First-principles data

| Crystal | Symmetry | System | experiment | Functional | Remark | Result |
|---|---|---|---|---|---|---|
| scandium gold silicide (ScAu2Si2) | I4/mmm | - | - | optPBE-vdW | - | density of states within about 0.2 eV of the Fermi energy 0.295 states/eV per atom |
| NbLuS2O2 | C2 | - | - | SCAN+rVV10 | doubtful: it includes the strain energy of another functional's geometry | formation enthalpy -2.4 eV per atom |
| ZnHg2Cd2STe4 | Cm | - | - | DFT (PBEsol) | - | formation enthalpy -0.3 eV per atom |
| RbBrF2 | R-3m | - | - | DFT (r2SCAN) | - | formation enthalpy -1.9 eV per atom |
| NaAlGeO4 | I-4 | on the lattice of NaGaGeO4 | - | DFT (r2SCAN) | without LO-TO splitting | ω_max(Γ) 887 cm^-1 |
| CdAl2O4 | P-42m | - | - | B3LYP | - | mean atomic volume 13 Å³ per atom |
| Au2ZnGeS2Se2 | C2 | - | - | DFT (r2SCAN) | - | electron effective mass 0.34 m_e |
| AlBN2 | R3m | - | - | G0W0+BSE | - | index of refraction n at a wavelength of 589 nm accounting for electron-hole attraction 2.231 |
| Al2Ge2Se3S | Fmm2 | - | - | DFT-LDA | - | mean atomic volume 21 Å³ per atom |
| Mg-Ti-Ir compound MgTi2Ir | Fm-3m | - | - | DFT (r2SCAN) | - | ρ(300 K) 97 uOhm cm |
| Ca-Ni-Ga compound CaNiGa2 | Cmcm | - | a = 4.058, b = 10.364, c = 6.959 Å (293 K, Guinier X-ray powder diffraction, on the paper's own axes) | DFT (r2SCAN) | - | crystal density 5.507 g/cm³; average distance from each atom to its closest neighbor 2.540 Å; length of lattice vector a 4.008 Å; length of lattice vector b 10.40 Å; unit-cell edge length c 6.896 Å; ⟨d_NN⟩ (Ni site, 9-fold coordination) 2.641 Å |
| La-In-Al compound La3In2Al | P-3m1 | - | - | hybrid DFT (HSE06) | - | density of states within about 0.2 eV of the Fermi energy 0.310 states/eV per atom |
| strontium aluminum hafnium oxide (SrAl2HfO6) | R3 | - | - | MACE-MPA-0 (machine-learned potential) | - | compression modulus 154 GPa |
| Sr2CdH6 | Fm-3m | - | - | DFT (PBEsol) | - | formation enthalpy -0.3 eV per atom |
| YNiCuZn | R3m | - | - | DFT (r2SCAN) | - | ab-plane electron-phonon resistivity at room temperature 11.60 uOhm cm; phonon-limited electrical resistivity ρ_c at room temperature 30.92 uOhm cm; e-ph coupling constant 0.401; 300 K electron mean free path 7.110 nm |
| C2INO | P-1 | - | - | r2SCAN+D3(BJ) | without LO-TO splitting | ω_max(Γ) 2277 cm^-1 |